| crystal | symmetry | theory | remark | result | expt. |
|---|---|---|---|---|---|
| EuCo2Ge2 | I4/mmm | r2SCAN meta-GGA | - | net magnetic moment μ 1.39 μ_B/atom | - |
| Ag2 Nb1 O6 Ru1 | C2, no. 5 | r2SCAN meta-GGA | - | ΔE vs. competing phases 34 meV atom⁻¹ | - |
| CsCl-type NaCl | - | r2SCAN0 | - | calculated E_gap 6.64 eV | NaCl (Fm-3m): band gap = 8.5 eV |
| Au2 Ga2 Mg1 Sn1 | P42/nnm, no. 134 | r2SCAN meta-GGA | - | volume 20.7 Å³ per atom | - |
| ordered HfNiGe0.5Si0.5 | P21/m, no. 11 | r2SCAN meta-GGA | - | mass per unit volume 10.77 g cm⁻³; ΔE vs. competing phases 16 meV atom⁻¹; energy of cohesion 5.94 eV/atom; density of states at the Fermi level 0.14 per eV per atom | - |
| F2 H2 N1 P1 | P21/m, no. 11 | r2SCAN+D4 | - | mass per unit volume 1.90 g cm⁻³; ΔE vs. competing phases 149 meV atom⁻¹ | - |
| orthorhombic SrCuO2 | - | r2SCAN meta-GGA | - | mass per unit volume 5.34 g cm⁻³; energy of cohesion 4.71 eV/atom | density = 5.32 g/cm³ (single crystal, X-ray density) |
| Al2 Mg1 S4 | Pc, no. 7 | r2SCAN meta-GGA | - | volume 22.2 Å³ per atom | Al2 Mg1 S4 (Pnma): volume = 19.10 Å³/atom (diffraction) |
| Ga9 Gd2 Os2 Ru3 | I4/mmm, no. 139 | r2SCAN meta-GGA | - | calculated E_gap 0.00 eV | - |
| Be1 Mg1 Te4 Zn2 | I-4, no. 82 | DD-r2SCANH with spin-orbit coupling | - | Eg^dir − Eg (DD-r2SCANH) 0.00 eV | - |
| Ag1 Cs2 Nb1 Se4 | Fddd, no. 70 | r2SCAN+rVV10 | - | mass per unit volume 4.71 g cm⁻³; ΔE vs. competing phases -24 meV atom⁻¹; energy of cohesion 3.91 eV/atom | - |
| LiRh2Si | Fm-3m | r2SCAN meta-GGA | - | mass per unit volume 8.45 g cm⁻³; ΔE vs. competing phases -170 meV atom⁻¹; energy of cohesion 5.16 eV/atom; density of states at the Fermi level 0.23 per eV per atom | - |
| Cs2 Cu1 S4 V1 | Fddd, no. 70 | DFT (PBE) | - | calculated direct gap Eg^dir 1.33 eV | - |
| Zr3SO9 | R-3 | a learned potential, which relaxed it where DFT didn't | - | volume from machine-learning force field relaxation without DFT refinement 13.60 Å³ per atom; formation energy of the structure optimised solely with a machine-learnt potential -2.996 eV/atom; energy above the hull after geometry optimization with a machine-learning force field alone 108 meV atom⁻¹ | - |
| Co7 Li1 | Im-3m, no. 229 | r2SCAN meta-GGA | - | net magnetic moment μ 1.61 μ_B/atom | - |
| F6 Hg1 Pb1 | I4122, no. 98 | DFT (PBEsol) | - | volume 13.0 Å³ per atom | - |
| Li2 Pt1 | P6/mmm, no. 191 | HSE06 hybrid DFT | - | calculated E_gap 0.00 eV | - |
| ordered Cs0.5Na0.5GaTe2 | C222, no. 21 | HSEsol | - | volume 32.8 Å³ per atom | - |
| La1 Pb2 | I41/amd, no. 141 | r2SCAN meta-GGA | - | formation enthalpy -0.66 eV/atom | La1 Pb2 (phase not stated): formation enthalpy = -180.8 kJ/mol, or -0.6246 eV/atom (direct isoperibol calorimetry) |
| Ge1 Hf1 O6 Sr2 | I4/m, no. 87 | r2SCANh | - | calculated E_gap 6.29 eV | - |
| Au2 Pb1 Sc2 | P4/mbm, no. 127 | r2SCAN meta-GGA | - | bulk modulus K 97 GPa | - |
| B1 O4 P1 | F-43m, no. 216 | r2SCAN meta-GGA | - | net magnetic moment μ 0.00 μ_B/atom | - |
| Ge1 Hf1 Ru2 | Fm-3m, no. 225 | r2SCAN meta-GGA | - | formation enthalpy -0.69 eV/atom | - |
| F6 Mn2 Rb1 | R-3m, no. 166 | r2SCAN+U | - | volume 16.2 Å³ per atom | - |
| O3 Pd1 Se1 | C2/m, no. 12 | HSE06+D3 | - | formation enthalpy -0.61 eV/atom | - |
| NaCdMoF6 | P-31c | r2SCAN+U | the magnetic order is undecided | maximum local magnetic moment 1.76 μ_B; μ_0M_s 0.28 T; energy gain of the FM state over the most stable alternative spin configuration 0.0 meV per magnetic atom | - |
| Bi1 Co1 S1 Se2 | Pnma, no. 62 | r2SCAN+rVV10 | - | net magnetic moment μ 0.00 μ_B/atom | - |
| Hf2MnCo4Sn | Fd-3m | r2SCAN meta-GGA | - | formation enthalpy -0.37 eV/atom | - |
| Hg2 In1 K1 O4 | P-1, no. 2 | r2SCAN meta-GGA | - | formation enthalpy -1.09 eV/atom | - |
| B2 Rh5 Y2 | Pbam, no. 55 | r2SCAN meta-GGA | - | formation enthalpy -0.81 eV/atom | - |
| B1 O5 Sr1 Ta1 | C2/c, no. 15 | HSE06 hybrid DFT | - | volume 11.6 Å³ per atom | - |
| BaHfSiO5 | C2/c | the learned potential PET-MAD, at its own relaxed structure and not DFT's | - | MLIP-relaxed volume 14.22 Å³ per atom; ML-potential energy of formation for structures optimised with the same potential -3.426 eV/atom; MLIP energy above competing phases (MLIP-relaxed structures) 40 meV atom⁻¹ | - |